Calculated properties

Task: estimate the PBEsol+D3(BJ) result for a (100)-oriented surface of CaAg₂GeS₄ (space group I222) (d_slab = 16.9 Å).
Answer: calculated minimum direct band gap 0.445 eV

Task: estimate the DFT-HSE06 result for the (001) surface of KMnO4 (space group Pnma) (7.4 Å film).
Answer: γ_surf 0.1 J m-2

Q: What does PET-OMat-S (machine-learned potential) give for Ti₅WRu₆ intermetallic (space group Immm)?
A: The Debye temperature derived from elastic moduli is 433.8 K.

Task: estimate the DFT-HSE06 result for Ge substituting for In (next to 12 Cu, 3 In and 1 Mg) in MgCu8In3 (space group P3m1) (1 in 9).
Answer: mean density of states in a window of roughly ±0.4 eV centred on EF 0.185 states/eV per atom

Task: estimate the DFT-PBEsol result for a neutral vacancy on the strontium sublattice in a sheet of SrGe₂As₂ (supercell of 35 atoms) (remark: doubtful).
Answer: vacuum work function 4.8 eV

Task: estimate the DFT-HSE06 result for a (010)-oriented surface of gadolinium ruthenium boride (GdRu₂B₂) (space group Fddd) (d_slab = 6.7 Å) (remark: doubtful: the run may have ended in a false, metastable or unconverged electronic or spin state).
Answer: mean density of states in a window of roughly ±0.2 eV centred on EF 0.276 states/eV per atom, spin polarization near the Fermi level -1.65 % and maximum atom-resolved spin moment 7.073 μ_B

Q: What does r²SCAN+D3(BJ) give for HfS₂ (hafnium disulfide) (space group C2/m)?
A: The compression modulus is 38 GPa.
When HfS2 (P-3m1) is measured, the bulk modulus is 31.9 GPa.

Q: What does r²SCAN+rVV10 give for PtTeSeS₃ (space group P-1)?
A: The calculated E_gap is 0.2 eV.

Task: estimate the r²SCAN+rVV10 result for Co₂Pt₅Ni₅ intermetallic (space group C2/m).
Answer: mean density of states in a window of roughly ±0.4 eV centred on EF 0.949 states/eV per atom, spin polarization near the Fermi level -62.72 % and maximum atom-resolved spin moment 2.156 μ_B

Q: What does DFT-HSE06 give for K2HgCl4 (space group C2/m)?
A: The unit-cell parameter a is 14.49 Å, the b-axis length is 4.258 Å, the lattice constant c is 7.975 Å, the density ρ is 3.301 g/cm^3, the avg. NN distance rNN is 2.768 Å and the angle β between the conventional lattice vectors a and c is 120.7 degrees.

Task: estimate the DFT-HSE06 result for a (001)-oriented surface of monoclinic cesium tin chloride (space group P2₁/c) (d_slab = 23.0 Å).
Answer: conduction band minimum below the vacuum level 2.8 eV
Experimentally, CsSnCl3 (Pm-3m) has an electron affinity of 3.47 eV (film, IPES aligned with DFT DOS).

Task: estimate the DFT-r2SCAN result for Hf substituting for Fe in Co2FeSi (space group Fm-3m) (1 in 8).
Answer: mean density of states in a window of roughly ±0.4 eV centred on EF 0.365 states/eV per atom, spin polarization near the Fermi level -6.27 %, total magnetization of the cell 43.85 μ_B and maximum atom-resolved spin moment 3.079 μ_B